Simulation summary

Within r²SCAN, triclinic Cu9Ge (space group P-1) is found to have a volume of 11.8 Å³/atom.

In experiments on KCrF3 (I4/mcm), the volume is 14.69 Å³/atom (diffraction). Within r²SCAN+U, tetragonal KCrF3 is found to have a volume of 14.7 Å³/atom.

K2LiTi5O12 (space group P1) (start: HSE06) was studied in spin-polarised G0W0@HSE06 (with r²SCAN+U's spin-orbit coupling added), where its band gap by G0W0 from HSE06 with spin-orbit coupling equals 2.99 eV, its splitting of the conduction edge between the spins by G0W0 from HSE06 with spin-orbit coupling equals 2.38 eV and its margin from the conduction edge up to the lowest empty d level by G0W0 from HSE06 with spin-orbit coupling equals 2.40 eV.

tetragonal Ni3Sn (space group I4/mmm) was studied in r²SCAN, where its excess of the states just below the Fermi level over those just above equals 21 % and its density of states on the side that has fewer equals 0.52 per eV per atom.

rhombohedral Mg3Mo2O8F2 (space group R-3m) was studied in r²SCAN+rVV10, where its volume equals 14.9 Å³/atom.

WNF (space group P4/nmm) was studied in r²SCAN, where its net magnetic moment equals 0.00 μB/atom.

monoclinic MgFe5As6 (space group P2_1/m) was studied in r²SCAN, where its shear modulus equals 50 GPa and its Young's modulus equals 120 GPa.

trigonal Co3NiSb4 (space group P-3m1) was studied in r²SCAN, where its net magnetic moment equals 0.00 μB/atom.

monoclinic RhNb2O7 (space group C2/c) was studied in r²SCAN+rVV10, where its density equals 5.86 g/cm³, its energy above competing phases equals 48 meV/atom, its cohesive energy equals 6.24 eV/atom and its states at Fermi level equals 0.07 per eV per atom.

Y5SiP3 (space group R3m) was studied in HSE06, where its volume equals 25.1 Å³/atom.

Mg11Ni2Mn7Ge10O40 (space group R-3m) was studied in r²SCAN+U, where its bulk modulus equals 178 GPa.

Within r²SCAN+rVV10, RhSiSb (space group P21) (no spin) is found to have a volume of 19.3 Å³/atom.